HfRhGa (P-62m): theory against experiment

Lattice constant c
- calculated, GGA-PBE: 3.277 Å
- calculated, r²SCAN: 3.238 Å
- expt.: 3.28 Å (X-ray diffraction)
- expt.: 3.296 Å (Fe2P type)

Lattice constant a
- calculated, GGA-PBE: 7.319 Å
- calculated, r²SCAN: 7.279 Å
- expt.: 7.237 Å (Fe2P type)